Simulation summary

orthorhombic sodium chromate / PBE / calculated energy gap: 2.77 eV
barium metasilicate (space group P2_1) / DD-r²SCANH with spin-orbit coupling / DD-r2SCANH minimum direct gap minus fundamental gap: 0.33 eV
MoO(OH)2·H2O (space group Pc) / r²SCAN+U+rVV10 / magnetic moment per atom: 0.00 μB per atom
Bi2I5Li11 (space group R3m) / HSE06 / calculated minimum direct band gap: 1.85 eV
Ac4Cu3O12Rh (space group C2/m) / r2SCAN / cell volume per atom: 12.4 Å³/atom
Au2YZr (space group Fm-3m) / PBE / heat of formation: -0.62 eV atom⁻¹
aluminum bromide (space group P2_1/c) / r²SCAN+D4 / cell volume per atom: 33.2 Å³/atom; vs experiment: volume 34.16 Å³/atom (293 K, diffraction)
HfI6Zr2 (space group P2_1/m) / r²SCAN+rVV10 / cell volume per atom: 32.4 Å³/atom
LaPS3Th (space group P2_1/m) / LAK / calculated Eg,dir − Eg (LAK): 0.03 eV
AsBaCd (space group Cmcm) / r2SCAN / heat of formation: -0.74 eV atom⁻¹
AlInMgTe4 (space group I-4) / HSEsol / calculated minimum direct band gap: 2.39 eV / density: 4.80 g/cm^3 / E_hull (compound itself excluded from the hull): 0 meV/atom
AgI4Na2 (space group Cm) / r2SCAN / density: 4.32 g/cm^3 / E_hull (compound itself excluded from the hull): 20 meV/atom / cohesive energy: 2.35 eV atom⁻¹
ScZr2ICl6 (space group P312) / r²SCAN+rVV10 / cell volume per atom: 26.6 Å³/atom
O5Ti4 (space group I4/m), compare: mixture / LDA against the same mixture / ΔE_LDA vs. competing-phase mixture: 13 meV/atom
Mg2O6TeTi (space group P-3), compare: mixture / PBEsol / V0 (PBEsol): 12.70 Å³/atom / PBEsol formation energy: -2.387 eV atom⁻¹
Ni4Ta3W (space group P4/mmm) / r2SCAN / density: 14.32 g/cm^3 / E_hull (compound itself excluded from the hull): 37 meV/atom / cohesive energy: 6.54 eV atom⁻¹ / density of states at the Fermi energy: 0.54 per eV per atom
AuI2Tl (space group I4/mcm) / HSE06 / calculated minimum direct band gap: 1.88 eV
niobium tetrafluoride (space group I4/mmm), compare: mixture / BEEF-vdW / DFT formation energy E_form (BEEF-vdW): -3.068 eV atom⁻¹ / Bayesian error estimate for the energy of formation (BEEF-vdW): 0.249 eV atom⁻¹ / ensemble spread of the energy of decomposition into competing phases: 45 meV/atom / fraction of ensemble samples in which its formation from the competing phases is energetically favourable: 22 %
MnRhO3 (space group R3) / r²SCAN+U / E_hull (compound itself excluded from the hull): 18 meV/atom
Fe2MgO6Ti (space group R3) / r²SCAN+U / heat of formation: -2.45 eV atom⁻¹
gamma-lithium iron(III) oxide / spin-polarised G0W0 from HSE06 / onset of empty d states above EC in HSE06-based G0W0: 0.00 eV
AgLuMg3S5 (space group Cm) / HSEsol / calculated minimum direct band gap: 3.65 eV / density: 4.64 g/cm^3 / E_hull (compound itself excluded from the hull): 31 meV/atom
AlGe2Sc2 (space group P4/mbm) / PBE / heat of formation: -0.67 eV atom⁻¹
LuMg3 (space group P-4m2) / r2SCAN / density: 4.22 g/cm^3 / E_hull (compound itself excluded from the hull): 18 meV/atom / cohesive energy: 2.39 eV atom⁻¹ / density of states at the Fermi energy: 0.69 per eV per atom